Computed values

At the PBE level, sinoite (Si2N2O) (-3% biaxial strain in the (010) plane) shows a maximum first-shell bond length around oxygen of 1.628 Å and an out-of-plane strain normal to (010) of 1.346 %.

At the PBEsol level, orthorhombic La4Mn3FeSi4 [Pmm2, no. 25] shows a calculated energy gap of 0.00 eV.

At the PBEsol level, tetragonal Cs2CuSbF6 [P4/mmm, no. 123] (at 5 GPa) shows a lattice parameter a of 4.360 Å, a c-axis length of 8.756 Å, a mass density of 5.638 g/cm^3, an avg. NN distance rNN of 2.310 Å, a shortest center-to-vertex distance in the Cu coordination polyhedron of 2.180 Å and a maximum first-shell bond length around copper of 2.180 Å.

According to PBEsol, cubic Ba2ZrPbO6 [Fm-3m, no. 225] has an electron band mass of 0.37 mₑ.

At the PBEsol level, trigonal ordered Cd0.5Zn0.5O [P3m1, no. 156] (-1.5% biaxial strain in the (0001) plane) shows an out-of-plane strain normal to (0001) of 1.488 %.

According to PBEsol, HfWTi3C5 [R3m] (+2% uniaxial strain along [0001]) has an average strain perpendicular to the loading direction of -0.454 %.

At the optB86b-vdW level, trigonal ZrNbN2 [P3m1, no. 156] shows a density of states within about 0.4 eV of the Fermi energy of 0.414 states/eV per atom.

According to HSE06, a 2D sheet of NiO (+1% biaxial strain in its plane) (remark: doubtful: the run may have ended in a false, metastable or unconverged electronic or spin state) has a magnetic moment of 0.72 μB per atom.

At the r2SCAN level, tetragonal BaAl4 [I4/mmm, no. 139] (+1.5% biaxial strain in the (001) plane) shows a density of states within about 0.2 eV of the Fermi energy of 0.249 states/eV per atom, an elastic strain energy of 3.401 meV atom⁻¹ and an avg. in-plane stress (+ = tension) of 1.552 GPa.

According to LDA, Zn3SSeTe [Imm2] has an electron band mass of 0.11 mₑ.

At the PBEsol level, orthorhombic ordered PtGe0.5Si0.5 [Pmc21, no. 26] (+0.75% biaxial strain in the (001) plane) shows a density of states within about 0.2 eV of the Fermi energy of 0.256 states/eV per atom.

At the PBE level, FeRu [P4/mmm] (-1% uniaxial strain along [100]) (remark: doubtful) shows a volume per atom of 12.1 Å^3/atom.

According to non-SCC DFTB (tight binding), cubic SiO2 [Fd-3m, no. 227] (-1.2% uniaxial strain along [111]) has a volume per atom of 16.1 Å^3/atom. In the lab, unstrained SiO2 (Fd-3m) shows a volume of 15.04 Å³/atom (diffraction).

At the WC level, rhombohedral Cr2Te3 [R-3, no. 148] shows a calculated energy gap of 0.00 eV.

At the r2SCAN level, monoclinic ordered Sn0.5Si0.5O2 [P21, no. 4] shows an electron band mass of 0.54 mₑ.

According to GFN1-xTB (tight binding), 2H-Si (+2.4% uniaxial strain along [0001], other dimensions held) (remark: without LO-TO splitting) has a maximum zone-center phonon frequency (no LO-TO splitting) of 423 cm⁻¹. Experiment gives unstrained Si (4-layer polytype, P63/mmc) a highest zone-centre phonon of 516 cm⁻¹ (powder, Raman at room temperature).

According to PBE, KLaZr2O6 [P4/mmm] has a Hill-averaged shear modulus GH of 82.80 GPa, a Hill-averaged Young's modulus of 210.9 GPa, a stiffness matrix element C11 of 285.2 GPa, a stiffness matrix element C12 of 68.03 GPa, a stiffness matrix element C13 of 93.78 GPa and a stiffness matrix element C33 of 319.7 GPa.

According to LAK, Ti2CN [P3m1] (remark: doubtful: it includes the strain energy of another functional's geometry) has a ΔHf of -1.41 eV per atom.

According to HSE06, trigonal InVS2Se2 [P3m1, no. 156] has a highest spin magnetic moment among all atomic sites of 1.172 μB.

At the PBE level, PdNiSi2 [Pmn21] shows a volume per atom of 13.8 Å^3/atom.

At the r2SCAN level, rhombohedral VTaCSi [R3m, no. 160] (+2.4% biaxial strain in the (0001) plane) shows a density of states within about 0.2 eV of the Fermi energy of 0.813 states/eV per atom and an avg. Fermi velocity vF of 3.719 10⁵ m/s.

At the LDA level, ZnCNi3 [Pm-3m] (+3% biaxial strain in the (001) plane) shows a density of states within about 0.2 eV of the Fermi energy of 0.801 states/eV per atom, an elastic strain energy of 24.93 meV atom⁻¹ and an avg. in-plane stress (+ = tension) of 12.47 GPa.

According to SevenNet-l3i5 (machine-learned potential), rhombohedral LuGa2AlO6 [R3, no. 146] (remark: without LO-TO splitting) has a maximum zone-center phonon frequency (no LO-TO splitting) of 647 cm⁻¹.

At the PBE level, corundum-type V2O3 [R-3c] (+2% uniaxial strain along [1-100]) shows a density of states within about 0.2 eV of the Fermi energy of 0.957 states/eV per atom, a highest spin magnetic moment among all atomic sites of 1.101 μB, an elastic strain energy of 2.303 meV atom⁻¹ and a uniaxial normal stress (compression negative) of 3.812 GPa. In the lab, unstrained V2O3 (R-3c) shows an ordered moment of 1.2 μB (for V).

At the MACE-MPA-0+D3(BJ) (machine-learned potential) level, YSc3AlN5 [R3m] shows a B0 of 205 GPa.

At the PBEsol level, hexagonal MnTe [P63/mmc, no. 194] (+1% biaxial strain in the (11-20) plane) shows a magnetic moment of 0.00 μB per atom.

At the HSE06@PBE level, ilmenite-type LiTaO3 shows a calculated energy gap of 6.22 eV. When LiTaO3 (R3c) is measured, the band gap is 4.5 eV (UV absorption edge).

According to revPBE, orthorhombic WVC2 [Pmm2, no. 25] (-0.75% biaxial strain in the (100) plane) has a calculated energy gap of 0.00 eV.

According to PBEsol, CsLiO [Cmcm] has a static dielectric constant κ of 10.3.

At the PET-OMat-S (machine-learned potential) level, monoclinic PbPdCo2O4 [P2/m, no. 10] (+1.5% uniaxial strain along [010]) shows an elastic strain energy of 1.793 meV atom⁻¹ and a uniaxial normal stress (compression negative) of 3.320 GPa.

At the HSE06@PBE level, trigonal ordered GaSe0.25S0.75 [P3m1, no. 156] (+1% biaxial strain in the (0001) plane) shows a calculated energy gap of 1.98 eV.

At the revTPSS level, C15b Laves phase MgCu4Sn (+2% uniaxial strain along [110]) shows a density of states within about 0.2 eV of the Fermi energy of 0.158 states/eV per atom.